Compound; Space group; Case; expt.; Method; Remark; Calculated smallest direct gap [eV]
BiSrLi(100) slab; Pnma; 4.0 Å thick film; -; HSE06; doubtful: the cells may differ in a second way, such as a distortion that only some of them made, so their differences needn't come from the stated change; 1.274
RbC; Pnma; -; -; HSE06; -; 4.896
Mg2SeTe; P4/mmm; (110) surface, 8.6 Å film; -; PBEsol; -; 1.172
CdK₂GeSe₄(100) slab; I-4; 7.5 Å thick film; -; HISS; -; 2.822
PtSnTiS₆; R3; 2D form, 4L; -; r2SCAN+D3(BJ); doubtful: the cells may differ in a second way, such as a distortion that only some of them made, so their differences needn't come from the stated change; 1.008
AlInSrTe₄(100) slab; P4/nbm; 8.2 Å thick film; -; HSE06; -; 2.315
MoCs₂O₂S₂(001) slab; C2/c; 13.1 Å thick film; -; HSE06; -; 3.473
GaMgAs(001) slab; C2; 22.5 Å thick film; -; HSE06; doubtful: the cells may differ in a second way, such as a distortion that only some of them made, so their differences needn't come from the stated change; 0.825
RhTiAs; -; film with its surfaces parallel to the (110) planes, slab thickness of about 8 Å, surface indexed in the ordered cell; -; HSE06; -; 0.611
pyrite-type SiN₂(001) slab; -; 6.7 Å thick film; -; HSE06; -; 4.682
Hg₂CdMgTe₄(11-20) slab; R3m; 4.6 Å thick film; -; PBEsol; -; 1.752
SnK₂Br₄(110) slab; C2/m; 8.1 Å thick film; -; HSE06; -; 3.919
GaInAsSb(110) slab; P222₁; 17.3 Å thick film; -; HSE12+SOC; -; 1.014
Cu₂NaKTe₂(11-20) slab; P-3m1; 6.6 Å thick film; -; LDA; -; 1.416
In₂TeSe; P-3m1; 2D form, 2L; -; GW (G0W0 from r2SCAN); -; 2.075
Sb₂SeTe₂; P2/m; 2D form, 3L; bulk Sb2SeTe2 (alloy, R-3m): band gap 0.24 eV (300 K, infrared transmission); LDA; -; 0.274
Sc2In3N5; R3m; (11-20) surface, 5.2 Å film; -; HSE06; -; 1.603
germanous oxide; Imm2; 2D form, 1-layer slab; -; MVS; -; 3.380
Cs2S; Pnma; (110) surface, 13.5 Å film; -; HSE03; -; 2.059
Sn₃Zr₂S₃Se₇; Cm; -; -; HSE06+D3(BJ); -; 1.192
Ruddlesden-Popper dibarium stannate(100) slab; I4/mmm; 4.2 Å thick film; -; HSE12; -; 4.024
Cd4ZnS4Se; Imm2; (100) surface, 8.1 Å film; -; HSE06; -; 2.459
SrAuSbTe3; P21/m; (010) surface, 6.6 Å film; -; HSE12; -; 1.509
Al₄GaAsSb₄(11-20) slab; R3m; 6.4 Å thick film; -; HSE06; -; 0.761
Li₃Cs₂At₅(010) slab; C2/m; 7.2 Å thick film; -; HSE06; -; 3.638
BaCuAs; I41md; (110) surface, 6.2 Å film; -; HSE06; -; 1.271
Bi₂AcLi₂Rb(11-20) slab; P-3m1; 7.3 Å thick film; -; HSE06; -; 0.980
BiSc₂SbTe₆; Pm; 2D form, 2L; -; r2SCAN+D3(BJ); doubtful: the gap is so narrow that the bands may be crossed or inverted; 0.165
Pt₃Hf₂S₇Se₃; Cm; 2D form, 2L; -; rVV10; -; 0.750
bismuth oxysulphide(001) slab; Pnnm; 9.5 Å thick film; -; HISS; -; 1.701
GeSi₅(010) slab; P2₁/m; H-terminated 7.7 Å slab; -; PBEsol; -; 1.106
MgMoO4; C2/c; sheet, 1 layer; bulk MgMoO4 (C2/m): band gap 4.97 eV (single crystal, optical absorption edge); rVV10; -; 3.074